Task: estimate the HSE06 result for orthorhombic Al2As2GaP(001) surface [Immm] (22.7 Å film).
Answer: workfunction 4.75 eV

Q: What does HISS give for the (11-20) surface of PdNi5 [P-6m2] (3.8 Å film)?
A: The workfunction is 4.44 eV.

Q: What does r²SCAN give for the neutral yttrium self-interstitial (Y(i)) in cubic MgNY3 [Pm-3m] (40-atom cell)?
A: The maximum displacement of a host atom from its unrelaxed position is 0.842 angstrom.

Task: estimate the PBEsol result for a neutral titanium antisite on the chromium site (TiCr) (site 1 of 2) in rhombohedral Cr2NiO6Ti [R3] (40-atom cell).
Answer: net spin magnetisation per cell 14 μ_B and maximum atom-resolved spin moment 2.469 μ_B

Q: What does r²SCAN give for trigonal Ba3Hf2MnO9 [P-3m1]?
A: The magnetization M is 0.20 μB per atom.

Task: estimate the BEEF-vdW result for monoclinic B2Cu2HgSe8Zn3 [C2] (remark: doubtful: it includes the strain energy of another functional's geometry).
Answer: formation energy per atom -0.29 eV/atom

Experimentally, GeOSr3 (Pnma) has a = 7.15, b = 10.1, c = 7.13 Å (X-ray diffraction, on the paper's own axes).
Q: What does PBEsol give for inverse perovskite GeOSr3 [Pnma]?
A: The lattice parameter a is 7.087 angstrom, the unit cell dimension b is 10.02 angstrom, the unit cell dimension c is 7.066 angstrom, the mass density is 4.654 g cm⁻³, the average nearest-neighbour interatomic distance is 2.662 angstrom and the minimum atomic pair distance r_min is 2.537 angstrom.

Q: What does rVV10 give for P2Te3 [C2/m]?
A: The bulk elastic modulus is 39 GPa.

Task: estimate the HSE06 result for monoclinic C2FeY2(001) surface [C2/m] (5.6 Å film).
Answer: D(E) averaged from about 0.2 eV below to about 0.2 eV above E_F 0.326 states/eV per atom, spin polarization near the Fermi level 53.15 % and maximum atom-resolved spin moment 2.109 μ_B

Q: What does r2SCAN+D3(BJ) give for a neutral missing zirconium atom (VZr) in monoclinic HfS4Zr [C2/c] (36-atom cell) (remark: doubtful: the moment doesn't fit the electron count, so bands are partly filled on this k-mesh)?
A: The net spin magnetisation per cell is 1.016 μ_B and the maximum atom-resolved spin moment is 0.317 μ_B.

Task: estimate the HSE06 result for the (010) surface of Mo2RuTe4 [P-1] (13.9 Å film).
Answer: EA 4.27 eV

Task: estimate the r2SCAN+D3(BJ) result for monoclinic HfS2Se2Sn2Te2 [Cm] (remark: doubtful: it includes the strain energy of another functional's geometry).
Answer: formation energy referenced to the Cm phases of HfSn2S2Se4 and HfSn2S2Te4 -8.299 meV per atom

Task: estimate the PBEsol result for O substituting for N (next to 2 Hf, 2 Ti and 2 V) in Hf2Ti3VN6 [Pm] (1 in 12) (remark: doubtful).
Answer: spin polarization near the Fermi level 1.71 %

Q: What does MACE-MPA-0+D3(BJ) (machine-learned potential) give for monoclinic La3N2O3Sc [Cm] (remark: doubtful: the cell and its end members may not have kept one structure)?
A: The formation energy referenced to the C2/m phases of La4N2O3 and Sc4N2O3 is 56.95 meV per atom.

Task: estimate the r²SCAN result for a gold-for-zirconium substitution (AuZr) in reidite (zirconium(IV) silicate) [I4_1/a] (1 in 8).
Answer: ΔE_sub 14.50 eV

Q: What does r²SCAN give for orthorhombic Al5CuRh6 [Cmmm]?
A: The formation energy per atom is -1.01 eV/atom.